DFT results

At the r²SCAN+SOC level, Au₂LaSi₂ [Fmmm, #69] shows a volume per atom of 19.5 A^3/atom. In experiments on Au2LaSi2 (I4/mmm), the volume is 19.15 Å³/atom (diffraction). According to r2SCAN meta-GGA, CsRbLi4F6 [Cmmm] has a volume per atom of 12.8 A^3/atom.